DFT results

Ca3Sc4O8 in R-3m, pH: 7 by a Pourbaix diagram (r2SCAN, with tabulated energies of ions and oxides) → thermodynamic driving force for aqueous decomposition at pH 7 and a potential of 0 V 0.62 eV/atom, proportion of atoms other than O and H forming aqueous or gaseous species at 0 V and pH 7 43 %, volume ratio of oxygen-containing solid products to the parent phase at pH 7 and 0 V 0.6